HSE06@PBE run on coesite (SiO2), biaxial ε∥ = -1.5%, (001) plane finished: theoretical electronic band gap = 7.73 eV [observed: unstrained SiO2 (quartz, P3121): band gap 9.0 eV (approximate)]
PBE0 run on Pb3GeSe4 [Pm-3m, No. 221], in the Ba3GeSe4 lattice finished: theoretical electronic band gap = 1.59 eV
HSE06 run on Nb2ZrHfO8 [Cm, No. 8] finished: theoretical electronic band gap = 0.00 eV
r2SCAN run on ZnCdSSe [P3m1, No. 156], biaxial ε∥ = -0.75%, (0001) plane finished: theoretical electronic band gap = 1.27 eV [observed: Cd0.5Zn0.5S0.5Se0.5 (wurtzite, P63mc): band gap 2.43 eV (film, 300 K, optical transmission)]
SCAN run on Si8C3Ge5 [Pm, No. 6], P = 4 GPa finished: theoretical electronic band gap = 0.00 eV
AM05 run on GeAsO3 [Fm-3m, No. 225] finished: theoretical electronic band gap = 0.67 eV
PBE+rVV10L run on paraelectric NbLiO3, P = 6 GPa finished: theoretical electronic band gap = 2.68 eV [observed: NbLiO3 (trigonal, R3c) at ambient pressure: band gap 4.2 eV (single crystal)]
rev-vdW-DF2 run on MoCoS2Se2 [Cm, No. 8] finished: theoretical electronic band gap = 0.00 eV
PBEsol run on ZrTa7C8 [I4/mmm], -1.2% biaxial strain in the (001) plane finished: theoretical electronic band gap = 0.00 eV
r2SCAN run on Al6ZnSiN8 [Pm, No. 6], biaxial ε∥ = +0.75%, (010) plane finished: theoretical electronic band gap = 3.86 eV
PBEsol run on Mo2WTaP4 [P3m1, No. 156] finished: theoretical electronic band gap = 0.00 eV
HSEsol run on PtP2 [C2/c, No. 15], in the NiP2 lattice finished: theoretical electronic band gap = 0.55 eV
PBEsol run on Sn4SSe7 [P3m1, No. 156] finished: theoretical electronic band gap = 0.00 eV
r2SCAN run on rocksalt NaCl [Fm-3m, No. 225] finished: theoretical electronic band gap = 6.04 eV [observed: band gap 8.97 eV]
HSE06 run on BaFe2ZrO6 [R3] finished: theoretical electronic band gap = 3.39 eV
GLLB-SC run on cubic HfO2 finished: theoretical electronic band gap = 6.66 eV [observed: HfO2 (phase not stated): band gap 5.68 eV (approximate value)]
LDA run on ScInN2 [R-3m] finished: theoretical electronic band gap = 1.78 eV
GFN1-xTB (tight binding) run on PbSi2N4 [P2_1/m, No. 11] finished: theoretical electronic band gap = 0.99 eV
HSE06@PBE run on MoW3O12 [Pmm2, No. 25], biaxial ε∥ = -3%, (001) plane finished: theoretical electronic band gap = 1.98 eV
HSE06@PBE run on wurtzite GaP [P6_3mc, No. 186] finished: theoretical electronic band gap = 2.16 eV [observed: GaP (wurtzite, P63mc): band gap 2.13 eV (nanostructure, 4 K)]
PBEsol run on WTaO4 [P-6m2, No. 187] finished: theoretical electronic band gap = 0.00 eV
HSE06 run on Ta2AlLaO8 [C2, No. 5], biaxial ε∥ = +1%, (100) plane finished: theoretical electronic band gap = 4.97 eV
r2SCAN run on LaLuSc2O6 [P-3m1], +1% biaxial strain in the (0001) plane, other dimensions held finished: theoretical electronic band gap = 3.52 eV
HSEsol run on MgGeN2 [R3m, No. 160] finished: theoretical electronic band gap = 1.40 eV [observed: MgGeN2 (Pna21): band gap 4.28 eV (film, optical transmittance)]